{"formula": "orthorhombic Ni2GeSi", "sg": "Pmn21, orthorhombic", "case": "uniaxially strained by -3.6% along [100]", "xc": "RPBE", "density of electronic states g(E) within roughly 0.2 eV on either side of the Fermi level [states/eV per atom]": 0.336}
{"formula": "LaLi", "sg": "Pm-3m", "xc": "r2SCAN+rVV10", "density of electronic states g(E) within roughly 0.2 eV on either side of the Fermi level [states/eV per atom]": 1.505, "Fermi-surface average of v_F [10⁵ m/s]": 3.552}
{"formula": "orthorhombic TaWN2", "sg": "Pmm2, orthorhombic", "case": "+3% biaxial (100) strain at constant perpendicular cell length", "xc": "rev-vdW-DF2", "density of electronic states g(E) within roughly 0.2 eV on either side of the Fermi level [states/eV per atom]": 0.431, "Fermi-surface average of v_F [10⁵ m/s]": 4.639, "strain energy [meV atom⁻¹]": 46.46, "mean in-plane stress (negative in compression) [GPa]": 21.87}
{"formula": "orthorhombic VSiCSn", "sg": "Pmm2, orthorhombic", "xc": "DFT-LDA", "remark": "not the ground state; doubtful", "density of electronic states g(E) within roughly 0.2 eV on either side of the Fermi level [states/eV per atom]": 0.959, "Fermi-surface average of v_F [10⁵ m/s]": 1.994}
{"formula": "TiCo2Al", "sg": "P4/mmm", "case": "-3% uniaxial strain along [001]", "xc": "GGA-PBEsol", "density of electronic states g(E) within roughly 0.2 eV on either side of the Fermi level [states/eV per atom]": 0.679, "Fermi-surface average of v_F [10⁵ m/s]": 2.778, "DOS spin polarization near E_F [%]": 2.14, "largest local magnetic moment (spin contribution) [μ_B]": 0.363, "strain energy [meV atom⁻¹]": 6.605, "axial stress under uniaxial loading (tensile positive) [GPa]": -6.286, "expt.": "unstrained TiCo2Al (Fm-3m): ordered moment = 0.35 μB (for Co)"}
{"formula": "Ru2FeSn", "sg": "Fm-3m", "xc": "r²SCAN", "density of electronic states g(E) within roughly 0.2 eV on either side of the Fermi level [states/eV per atom]": 0.462, "Fermi-surface average of v_F [10⁵ m/s]": 4.561, "DOS spin polarization near E_F [%]": 19.44, "isotropic shear modulus μ (Hill approximation) [GPa]": 101.0, "Young's modulus (Voigt–Reuss–Hill average) [GPa]": 262.5, "stiffness matrix element C11 [GPa]": 318.8}
{"formula": "hexagonal Pt2Ge", "sg": "P63/mmc, hexagonal", "case": "same cell size and shape as Ni2Ge", "xc": "TPSS", "density of electronic states g(E) within roughly 0.2 eV on either side of the Fermi level [states/eV per atom]": 0.389}
{"formula": "hcp Y", "sg": "P63/mmc, hexagonal", "case": "uniaxially strained by +1.5% along [11-20]", "xc": "r2SCAN+rVV10", "density of electronic states g(E) within roughly 0.2 eV on either side of the Fermi level [states/eV per atom]": 1.843, "Fermi-surface average of v_F [10⁵ m/s]": 2.840, "strain energy [meV atom⁻¹]": 1.445, "axial stress under uniaxial loading (tensile positive) [GPa]": 0.959}
{"formula": "TaNbAsP", "sg": "Pmm2", "xc": "revTPSS", "remark": "doubtful", "density of electronic states g(E) within roughly 0.2 eV on either side of the Fermi level [states/eV per atom]": 0.104}
{"formula": "TiSi", "sg": "Cmmm", "case": "+1.6% uniaxial strain along [001], other dimensions held", "xc": "LDA (VWN)", "density of electronic states g(E) within roughly 0.2 eV on either side of the Fermi level [states/eV per atom]": 0.571}
{"formula": "orthorhombic TaNbP2", "sg": "Pmmn, orthorhombic", "xc": "r²SCAN", "density of electronic states g(E) within roughly 0.2 eV on either side of the Fermi level [states/eV per atom]": 0.564}
{"formula": "Ta3NbCN3", "sg": "Cm", "case": "at 12 GPa", "xc": "GGA-PBEsol", "density of electronic states g(E) within roughly 0.2 eV on either side of the Fermi level [states/eV per atom]": 0.299}
{"formula": "Ca2TiCrO6", "sg": "P4/mmm", "case": "at 4 GPa", "xc": "GGA-PBE", "density of electronic states g(E) within roughly 0.2 eV on either side of the Fermi level [states/eV per atom]": 0.303, "DOS spin polarization near E_F [%]": 98.60, "largest local magnetic moment (spin contribution) [μ_B]": 1.810}
{"formula": "Hf2InC MAX phase", "case": "uniaxially strained by +1.2% along [1-100]", "xc": "DFT-LDA", "density of electronic states g(E) within roughly 0.2 eV on either side of the Fermi level [states/eV per atom]": 0.250}
{"formula": "orthorhombic NbTaO4", "sg": "Cmmm, orthorhombic", "case": "2 GPa", "xc": "GGA-PBEsol", "density of electronic states g(E) within roughly 0.2 eV on either side of the Fermi level [states/eV per atom]": 0.498}
{"formula": "Zr2Ti2CrN5", "sg": "Immm", "case": "+3% uniaxial strain along [100]", "xc": "GGA-PBEsol", "density of electronic states g(E) within roughly 0.2 eV on either side of the Fermi level [states/eV per atom]": 0.407, "DOS spin polarization near E_F [%]": 5.72, "largest local magnetic moment (spin contribution) [μ_B]": 2.498, "strain energy [meV atom⁻¹]": 11.12, "axial stress under uniaxial loading (tensile positive) [GPa]": 11.54}
{"formula": "Mo", "sg": "Im-3m", "xc": "GGA-PBE", "density of electronic states g(E) within roughly 0.2 eV on either side of the Fermi level [states/eV per atom]": 0.622, "Fermi-surface average of v_F [10⁵ m/s]": 7.977}
{"formula": "SnGeSe4", "sg": "P-3m1", "case": "+2% biaxial strain in the (0001) plane, other dimensions held", "xc": "PBE+D3(BJ)", "density of electronic states g(E) within roughly 0.2 eV on either side of the Fermi level [states/eV per atom]": 0.182, "strain energy [meV atom⁻¹]": 7.787, "mean in-plane stress (negative in compression) [GPa]": 2.556}
{"formula": "AuCrTe2", "sg": "P-3m1", "xc": "r²SCAN", "remark": "not the ground state", "density of electronic states g(E) within roughly 0.2 eV on either side of the Fermi level [states/eV per atom]": 0.342, "Fermi-surface average of v_F [10⁵ m/s]": 5.376, "DOS spin polarization near E_F [%]": 35.05, "largest local magnetic moment (spin contribution) [μ_B]": 3.501}
{"formula": "Sr2NiCoO6", "sg": "P4/mmm", "case": "-1.2% biaxial strain in the (100) plane", "xc": "GGA-PBEsol", "density of electronic states g(E) within roughly 0.2 eV on either side of the Fermi level [states/eV per atom]": 0.825, "DOS spin polarization near E_F [%]": -76.73, "largest local magnetic moment (spin contribution) [μ_B]": 1.815, "strain energy [meV atom⁻¹]": 3.180, "mean in-plane stress (negative in compression) [GPa]": -3.660}
{"formula": "zinc-blende TaC", "xc": "GGA-PBE", "density of electronic states g(E) within roughly 0.2 eV on either side of the Fermi level [states/eV per atom]": 0.354, "Fermi-surface average of v_F [10⁵ m/s]": 7.014}
{"formula": "monoclinic HfTiV2Si4", "sg": "Pm, monoclinic", "case": "shear strain of +4.5% between the [100] and [010] directions", "xc": "r2SCAN+rVV10", "density of electronic states g(E) within roughly 0.2 eV on either side of the Fermi level [states/eV per atom]": 0.575}
{"formula": "GaSb", "sg": "R-3m", "xc": "DFT-LDA", "remark": "doubtful", "density of electronic states g(E) within roughly 0.2 eV on either side of the Fermi level [states/eV per atom]": 0.043}
{"formula": "tetragonal HfZr2N3", "sg": "I4/mmm, tetragonal", "case": "(100)-plane biaxial strain: +1%", "xc": "GGA-PBEsol", "remark": "doubtful: the k-mesh, or the interpolation on it, may be too coarse", "density of electronic states g(E) within roughly 0.2 eV on either side of the Fermi level [states/eV per atom]": 0.309}
{"formula": "AlAgTe2", "sg": "P-421m", "xc": "r²SCAN", "density of electronic states g(E) within roughly 0.2 eV on either side of the Fermi level [states/eV per atom]": 0.064}
{"formula": "cubic RhAl3", "sg": "Pm-3m, cubic", "xc": "revTPSS", "density of electronic states g(E) within roughly 0.2 eV on either side of the Fermi level [states/eV per atom]": 0.308, "Fermi-surface average of v_F [10⁵ m/s]": 6.127}
{"formula": "WMoN2", "sg": "Imm2", "xc": "r2SCAN+rVV10", "remark": "doubtful: the average over energy may be far from the value at the Fermi level itself, and can even change the other way", "density of electronic states g(E) within roughly 0.2 eV on either side of the Fermi level [states/eV per atom]": 0.417}
{"formula": "orthorhombic In3N2Sb", "sg": "Imm2, orthorhombic", "xc": "r2SCAN+rVV10", "remark": "doubtful", "density of electronic states g(E) within roughly 0.2 eV on either side of the Fermi level [states/eV per atom]": 0.148}
{"formula": "Au3Ag2Cu2In2", "sg": "P3m1", "xc": "GGA-PBE", "density of electronic states g(E) within roughly 0.2 eV on either side of the Fermi level [states/eV per atom]": 0.272}
{"formula": "hcp Al", "sg": "P63/mmc", "case": "started as hcp", "xc": "GGA-PBEsol", "density of electronic states g(E) within roughly 0.2 eV on either side of the Fermi level [states/eV per atom]": 0.425, "isotropic shear modulus μ (Hill approximation) [GPa]": 22.60, "Young's modulus (Voigt–Reuss–Hill average) [GPa]": 61.93, "ΔE vs. FCC [meV atom⁻¹]": 32.69, "expt.": "Al (Fm-3m): Young's modulus = 70 GPa (thin rod); Al (fcc, Fm-3m): shear modulus = 25 GPa (298 K)"}
{"formula": "fcc Ir", "sg": "Fm-3m, cubic", "xc": "GGA-PBE", "density of electronic states g(E) within roughly 0.2 eV on either side of the Fermi level [states/eV per atom]": 0.942, "Fermi-surface average of v_F [10⁵ m/s]": 7.713}
{"formula": "rock-salt CdTe", "sg": "Fm-3m", "xc": "WC", "density of electronic states g(E) within roughly 0.2 eV on either side of the Fermi level [states/eV per atom]": 0.413, "Fermi-surface average of v_F [10⁵ m/s]": 5.681, "isotropic shear modulus μ (Hill approximation) [GPa]": 25.35, "Young's modulus (Voigt–Reuss–Hill average) [GPa]": 67.50, "stiffness matrix element C11 [GPa]": 130.7, "stiffness matrix element C12 [GPa]": 34.58, "expt.": "CdTe (F-43m): shear modulus = 14.2 GPa, Young's modulus = 38.4 GPa"}